Mo3Se3Te5V in No. 156; rVV10; unit cell dimension a 3.516 Å; unit cell dimension c 27.45 Å
Pt2AgTe3 in P-3m1; r2SCAN; unit cell dimension a 7.965 Å; unit cell dimension c 5.363 Å; volumetric mass density 9.928 g/cm³; mean NN distance 2.664 Å; minimum interatomic distance 2.611 Å
AgAu2 in No. 63; r2SCAN; unit cell dimension a 4.136 Å; b-axis length 12.26 Å; unit cell dimension c 4.125 Å; volumetric mass density 15.93 g/cm³; mean NN distance 2.897 Å; minimum interatomic distance 2.888 Å
OPb in No. 19, Sb_Pb defect (site 2 of 2), 1 in 16; r2SCAN; unit cell dimension a 5.288 Å; b-axis length 5.528 Å; unit cell dimension c 10.77 Å; avg. dopant–NN distance (3 neighbors) 1.989 Å; volumetric strain based on volume per atom -0.701 %
Al4As3InSb2 in No. 8; HSE06; unit cell dimension a 13.88 Å; b-axis length 4.218 Å; unit cell dimension c 10.31 Å; volumetric mass density 4.360 g/cm³; mean NN distance 2.518 Å; lattice parameter β (conventional cell) 119.3 deg
CuInO6Si2 in No. 146, Cd_Cu defect, 1 in 4; r2SCAN; unit cell dimension a 4.814 Å; unit cell dimension c 15.06 Å; avg. dopant–NN distance (3 neighbors) 2.170 Å; volumetric strain based on volume per atom 3.047 %
MgCd3SeTe3 in P3m1; r2SCAN; unit cell dimension a 4.547 Å; unit cell dimension c 14.85 Å
ZrNbGa in I4/mmm; r2SCAN; unit cell dimension a 3.857 Å; unit cell dimension c 15.23 Å; volumetric mass density 7.442 g/cm³; mean NN distance 2.781 Å; minimum interatomic distance 2.727 Å
Mo3N5TaW in No. 156, Mn_W defect, 1 in 4; PBEsol; unit cell dimension a 2.864 Å; unit cell dimension c 14.13 Å; avg. dopant–NN distance (6 neighbors) 2.185 Å; volumetric strain based on volume per atom -0.616 %
S2Ta3 in No. 139, W_Ta defect (10-fold site), 1 in 15; r2SCAN+D3(BJ); unit cell dimension a 3.303 Å; unit cell dimension c 15.58 Å; avg. dopant–NN distance (10 neighbors) 2.785 Å; volumetric strain based on volume per atom 0.297 %
Co3PtSc2 in No. 166; PBEsol; unit cell dimension a 4.798 Å; unit cell dimension c 12.68 Å
Mo2Se8TaW in No. 44, Nb_Mo defect, 1 in 4; r2SCAN+D3(BJ); unit cell dimension a 3.361 Å; b-axis length 25.72 Å; unit cell dimension c 5.823 Å; avg. dopant–NN distance (6 neighbors) 2.568 Å; volumetric strain based on volume per atom 0.716 %
CN3Nb3Ti in No. 160; r2SCAN; unit cell dimension a 3.106 Å; unit cell dimension c 30.48 Å; volumetric mass density 7.445 g/cm³; mean NN distance 2.160 Å; minimum interatomic distance 2.086 Å
Ta5W in No. 65; r2SCAN; unit cell dimension a 4.635 Å; b-axis length 13.99 Å; unit cell dimension c 3.265 Å; volumetric mass density 17.08 g/cm³; mean NN distance 2.810 Å; minimum interatomic distance 2.784 Å
Al11Co in No. 164, Pt_Co defect, 1 in 4; PBEsol; unit cell dimension a 2.829 Å; unit cell dimension c 27.06 Å; avg. dopant–NN distance (6 neighbors) 2.519 Å; volumetric strain based on volume per atom 0.886 %
Ta3CrSe8 in P-6m2, Sb substituting for Ta (site 2 of 2), 1 in 9; rVV10 (remark: not the ground state); unit cell dimension a 3.538 Å; unit cell dimension c 25.29 Å; avg. dopant–NN distance (6 neighbors) 2.865 Å; volumetric strain based on volume per atom 2.598 %
MoO3-II; r2SCAN+rVV10; unit cell dimension a 3.906 Å; b-axis length 3.677 Å; unit cell dimension c 7.075 Å; lattice parameter β (conventional cell) 103.6 deg; vs experiment: a = 3.954, b = 3.687, c = 7.095 Å (on the paper's own axes)
D022 Al3V in No. 139, Hf_V defect, 1 in 9; r2SCAN; unit cell dimension a 3.765 Å; unit cell dimension c 8.315 Å; avg. dopant–NN distance (12 neighbors) 2.801 Å; volumetric strain based on volume per atom 2.019 %
Fe2Ni5Pd in No. 55; r2SCAN; unit cell dimension a 5.077 Å; b-axis length 10.13 Å; unit cell dimension c 3.569 Å; volumetric mass density 9.257 g/cm³; mean NN distance 2.465 Å; mean separation ⟨d⟩ between palladium and its 12 closest neighbors 2.567 Å
Br6GePb2 in No. 162; r2SCAN+rVV10; unit cell dimension a 7.372 Å; unit cell dimension c 6.363 Å
Cl2HK in No. 12; HSE06; unit cell dimension a 8.529 Å; b-axis length 4.924 Å; unit cell dimension c 6.641 Å; volumetric mass density 1.462 g/cm³; mean NN distance 1.960 Å; mean separation ⟨d⟩ between potassium and its 6 closest neighbors 3.192 Å
Au5CaGa2 in No. 71; r2SCAN; unit cell dimension a 4.076 Å; b-axis length 7.208 Å; volumetric mass density 12.28 g/cm³; mean NN distance 2.599 Å; mean separation ⟨d⟩ between gallium and its 7 closest neighbors 2.671 Å
BaCaPb in No. 62; r2SCAN; unit cell dimension a 8.951 Å; b-axis length 5.356 Å; unit cell dimension c 9.744 Å; volumetric mass density 5.468 g/cm³; mean NN distance 3.394 Å; minimum interatomic distance 3.279 Å
AsMgNaO4 in No. 82, Mo_As defect, 1 in 5; r2SCAN; unit cell dimension a 5.230 Å; unit cell dimension c 7.892 Å; avg. dopant–NN distance (4 neighbors) 1.833 Å; volumetric strain based on volume per atom 1.996 %
SSbSc2 in No. 166, O_S defect, 1 in 7; r2SCAN; unit cell dimension a 3.844 Å; unit cell dimension c 19.43 Å; avg. dopant–NN distance (6 neighbors) 2.432 Å; volumetric strain based on volume per atom -2.665 %
brownmillerite-type Al2Ca2O5, Ta_Al defect (4-fold site), 1 in 8; PBEsol; unit cell dimension a 14.73 Å; b-axis length 5.327 Å; unit cell dimension c 5.277 Å; avg. dopant–NN distance (4 neighbors) 1.923 Å; volumetric strain based on volume per atom 2.361 %
Sn4SSe7 in Cm; r2SCAN+D3(BJ); unit cell dimension a 14.05 Å; b-axis length 3.808 Å; unit cell dimension c 13.17 Å; volumetric mass density 5.656 g/cm³; mean NN distance 2.673 Å; lattice parameter β (conventional cell) 118.0 deg
AsBr2Ca4P in No. 10; r2SCAN; unit cell dimension a 7.403 Å; b-axis length 4.273 Å; unit cell dimension c 7.455 Å
ilmenite-type GeO3Zn, Na_Ge defect, 1 in 8; r2SCAN; unit cell dimension a 5.016 Å; unit cell dimension c 13.92 Å; avg. dopant–NN distance (6 neighbors) 2.270 Å; volumetric strain based on volume per atom 2.534 %
Al2CuPd6 in No. 69; r2SCAN; unit cell dimension a 4.073 Å; b-axis length 10.23 Å; unit cell dimension c 12.20 Å; volumetric mass density 9.886 g/cm³; mean NN distance 2.543 Å; minimum interatomic distance 2.520 Å
Fe3Ge in No. 225, Cu_Fe defect (next to 8 Fe), 16.7% Cu; PBEsol; unit cell dimension a 5.639 Å; avg. dopant–NN distance (8 neighbors) 2.444 Å; volumetric strain based on volume per atom 0.392 %
Ti3ZnAl2 in P4/mmm, Pb substituting for Al, 1 in 18; r2SCAN; unit cell dimension a 2.808 Å; unit cell dimension c 12.11 Å; avg. dopant–NN distance (12 neighbors) 2.908 Å; volumetric strain based on volume per atom 1.028 %